Simulation summary

Calculations on AlAsBiIn (#6) (on the lattice of InAlAsSb) with PBE yield a minimum optical phonon frequency ω_min at the Γ point (imaginary modes negative) of 24.06 cm-1.

With GLLB-SC, we obtain for CdTe4Zn3 (#8) (-1.5% biaxial strain in the (001) plane) a CBM effective mass of 0.11 m_e.

With PBE, we obtain for In5PSb4 (R3m) (+6.75% shear strain between [0001] and [1-100]) (remark: doubtful) a density of states N(E) averaged over approximately E_F ± 0.2 eV of 0.049 states/eV per atom.

Calculations on La-123 (La-123) (+3% biaxial strain in the (001) plane) with PET-MAD-S 1.6 (machine-learned potential) yield an energy relative to the unstrained structure of 19.28 meV per atom and an average in-plane stress (tensile positive) of 7.176 GPa.

Calculations on CoCsO7V2 (#13) with r²SCAN yield a maximum site-projected spin moment of 0.000 Bohr magnetons.

With PBE+D3(BJ), we obtain for platinum diantimonide (#164) (remark: without LO-TO splitting) an ω_max(Γ) of 153 cm-1. When PtSb2 (Pa-3) is measured, the highest zone-centre phonon is 202 cm⁻¹ (single crystal, 295 K, far-infrared reflectivity).

With PBEsol, we obtain for L12 Au3Li (on the lattice of NiAu3) a longitudinal sound velocity v_l (polycrystalline) of 3.580 km/s, a transverse elastic wave velocity in the polycrystal of 1.608 km/s and a Debye temperature from elastic wave velocities of 217.1 K.

Calculations on ReSSe (P63mc) (on the lattice of WSSe) with PBE+D3(BJ) yield a mean NN distance of 2.440 Å and an average of the 6 shortest interatomic distances from the Re site of 2.472 Å.

Calculations on BGa3Sb4 (#160) with SCAN yield a density of states N(E) averaged over approximately E_F ± 0.2 eV of 0.044 states/eV per atom.

Calculations on AsGa2P (#31) with PBEsol yield a minimum optical phonon frequency ω_min at the Γ point (imaginary modes negative) of 58.38 cm-1.

Calculations on CrLiS2 (#164) with WC (remark: not the ground state) yield a maximum site-projected spin moment of 2.800 Bohr magnetons. Experiment gives CrLiS2 (P-3m1) an ordered moment of 2.26 μB (powder, for Cr, neutron diffraction).

Calculations on Al4Mo2NiRh (#166) (at 4 GPa) with PBE yield a lattice constant a of 4.292 Å, a c lattice constant of 20.76 Å, a crystallographic density D_x of 6.940 g cm⁻³, a mean NN distance of 2.571 Å, a shortest Rh nearest-neighbour distance of 2.538 Å and a distance from rhodium to the furthest atom in its first coordination sphere of 2.616 Å.

With PBEsol, we obtain for C3HfNbTa (#156) (-3% uniaxial strain along [0001]) a calculated bandgap of 0.00 eV.

Calculations on Ag2BiSb (#187) with PBEsol yield a volume per atom of 23.9 Å³/atom.

With r²SCAN, we obtain for Ba3HfO9Ti2 (#38) (+1.2% uniaxial strain along [001]) an energy relative to the unstrained structure of 1.041 meV per atom and a uniaxial tensile stress (negative in compression) of 2.341 GPa.

Calculations on GaIn3SSe3 (#156) with HSE06 yield a calculated bandgap of 1.33 eV.